Q: What does PET-OMat-S (machine-learned potential) give for GaIn₃O₈Zn₂ (R3̄m) (-2.4% biaxial strain in the (0001) plane)?
A: The mean atomic volume is 12.3 Å³ per atom.

Q: What does LDA give for C₆Nb₅ (P6₃/mcm)?
A: The crystal density is 6.997 g/cm³, the average nearest-neighbor distance ⟨d_NN⟩ is 2.184 Å, the a is 5.441 Å, the unit-cell parameter c is 9.936 Å and the average distance from the C site to its 5 nearest neighbors is 2.188 Å.

Task: estimate the PBEsol result for Al₂LaO₆Y (I4̄2m) (+0.8% biaxial strain in the (001) plane).
Answer: a 5.299 Å, unit-cell parameter c 7.496 Å, crystal density 5.960 g/cm³, average nearest-neighbor distance ⟨d_NN⟩ 1.995 Å, smallest first-neighbour distance of yttrium 2.330 Å and largest Y–ligand distance in the first coordination shell 2.650 Å

Q: What does HSE06 give for beta-zinc pyrovanadate (at 12 GPa)?
A: The theoretical band-gap energy is 3.28 eV.

Q: What does PBEsol give for GeTa4C4Sn (P3m1) (+2.25% shear strain between [11-20] and [1-100])?
A: The average nearest-neighbor distance ⟨d_NN⟩ is 2.134 Å, the smallest first-neighbour distance of germanium is 2.665 Å and the largest Ge–ligand distance in the first coordination shell is 2.768 Å.

Task: estimate the RPBE result for Li6NbAsO8 (P2).
Answer: theoretical minimum direct band gap 3.462 eV

In the lab, PbTe (rocksalt, Fm-3m) at ambient pressure shows a smallest direct gap of 0.32 eV (300 K, direct).
Q: What does LDA give for lead telluride (Fm3̄m) (at 4 GPa)?
A: The theoretical minimum direct band gap is 0.459 eV.

When unstrained Bi0.5Y0.5VO4 (alloy, I41/amd) is measured, the band gap is 2.7 eV (diffuse reflectance onset).
Q: What does GW (G₀W₀@PBEsol) give for YBiV2O8 (I-4m2) (+3% biaxial strain in the (110) plane)?
A: The theoretical minimum direct band gap is 4.654 eV.

When CoFe (CuZn type, Pm-3m) is measured, the ordered moment is 3 μB (for Fe, ordered state).
Q: What does PBE give for CoFe (Cmmm)?
A: The density of states N(E) averaged over approximately E_F ± 0.2 eV is 0.754 states/eV per atom, the mean carrier speed at the Fermi energy is 4.106 10⁵ m/s, the spin polarisation in the vicinity of the Fermi level is -59.90 % and the largest local magnetic moment (spin contribution) is 2.669 Bohr magnetons.

Q: What does LDA give for Hf₃O₈Zr (Amm2) (+3% uniaxial strain along [001], other dimensions held)?
A: The theoretical minimum direct band gap is 4.429 eV.

Task: estimate the PBEsol result for Ca₂MnO₆Ti (Fm3̄m) (remark: not the ground state).
Answer: E_f -2.81 eV/atom

Task: estimate the SevenNet-0 (machine-learned potential) result for BrCs₂I (Fm3̄m) (-0.8% biaxial strain in the (001) plane).
Answer: mean atomic volume 46.8 Å³ per atom